First-principles data

According to hybrid DFT (HSE06), Hf3ZrN4O2 [Amm2, orthorhombic] has a calculated minimum direct energy gap of 3.279 eV.
According to WC, AuRhSe2 [P63/mmc, hexagonal] (remark: doubtful: the gap is so narrow that the bands may be crossed or inverted) has a calculated minimum direct energy gap of 0.686 eV.
At the HSE06+D3 level, C26H34N4 [P-1, triclinic] shows a calculated minimum direct energy gap of 2.473 eV and a hole effective mass (harmonic mean over directions) of 1.810 m0.
According to DFT (LDA), C6Br6 [P21/c, monoclinic] ((100) plane strained biaxially by -1.5%) has a calculated minimum direct energy gap of 2.461 eV.
According to GW (G₀W₀@PBE), GeSiO4 [P-421m, tetragonal] ((100) plane strained biaxially by +1.6%) has a calculated minimum direct energy gap of 5.120 eV.
According to DFT (r2SCAN), Li2MgSiS4 [I-4, tetragonal] (+2% (001) biaxial strain, out-of-plane dimension fixed) has a calculated minimum direct energy gap of 4.133 eV.
At the hybrid DFT (HSE06) level, ZnGa2SnO6 [R3, rhombohedral] (+1% uniaxial strain parallel to [11-20]) shows a calculated minimum direct energy gap of 3.749 eV, an E_strain of 0.732 meV atom⁻¹ and a tension-positive uniaxial stress of 2.424 GPa.
According to hybrid DFT (HSE06), Au4TeSeS6 [P1, triclinic] (cell parameters taken from Ag4TeSeS6) has a calculated minimum direct energy gap of 1.839 eV and a median of the energy distribution of optical transitions of 4.750 eV.
At the N12 level, Hg2Mg5S4Se3 [R3m, rhombohedral] shows a calculated minimum direct energy gap of 0.521 eV.
At the SCAN level, Al4B3As7 [Imm2] shows a calculated minimum direct energy gap of 1.051 eV.
At the HSE03 level, C4H9AsO4S [Pc, monoclinic] shows a calculated minimum direct energy gap of 5.079 eV.
According to rVV10, C7H10O5 [P1, triclinic] (pressure: 1 GPa) has a calculated minimum direct energy gap of 4.572 eV.
According to HSEsol, CuScTe2 [I-42d, tetragonal] has a calculated minimum direct energy gap of 2.021 eV.
Measurements on unstrained Mg2Ge (antifluorite, Fm-3m) find a smallest direct gap of 1.64 eV (E0 transition at k = 0, tentative assignment, electroreflectance). According to DFT-PBEsol, antifluorite magnesium germanide [Fm-3m, cubic] (+1% uniaxial strain parallel to [001]) (remark: doubtful: the gap is so narrow that the bands may be crossed or inverted) has a calculated minimum direct energy gap of 0.995 eV.
At the TPSSh level, H4SnNCl3 [R3, rhombohedral] shows a calculated minimum direct energy gap of 3.502 eV.
According to hybrid DFT (HSE06), orthorhombic tantalum(V) nitride (+1% (100) biaxial strain, out-of-plane dimension fixed) has a calculated minimum direct energy gap of 2.436 eV.
In the lab, ZnSe (zincblende, F-43m) shows a band gap of 2.82 eV (0 K). According to hybrid DFT (HSE06), ZnSe [R3m] has a calculated minimum direct energy gap of 2.461 eV.
According to hybrid DFT (HSE06), Ga6PAs5 [C2, monoclinic] (+2% uniaxial strain parallel to [100]) has a calculated minimum direct energy gap of 1.353 eV, a hole effective mass (harmonic mean over directions) of 0.147 m0, an E_strain of 3.046 meV atom⁻¹ and a tension-positive uniaxial stress of 2.176 GPa.
According to r2SCAN+D3(BJ), orthorhombic mercury(II) oxide (-2.4% (010) biaxial strain, out-of-plane dimension fixed) has a calculated minimum direct energy gap of 1.860 eV.
According to DFT (r2SCAN), AgH2PO4 [Fdd2, orthorhombic] (cell parameters taken from KH2PO4) has a calculated minimum direct energy gap of 3.203 eV.
At the PBEsol+D3(BJ) level, Li2CuSbS4 [Pc, monoclinic] shows a calculated minimum direct energy gap of 0.903 eV.
At the r2SCAN+rVV10 level, chlorine [Pbca, orthorhombic] (remark: doubtful: it relaxed to a cell whose proportions differ from the given one's by over 8%) shows a calculated minimum direct energy gap of 2.363 eV.
Experiment gives N2 (Pa-3) an optical gap of 8.5 eV (film, 6 K, VUV absorption). According to DD-RSH-CAM, nitrogen [C2/m, monoclinic] has a calculated minimum direct energy gap of 15.52 eV.
According to hybrid DFT (HSE06), Ca4Bi3SbO14 [C2/m, monoclinic] has a calculated minimum direct energy gap of 2.105 eV.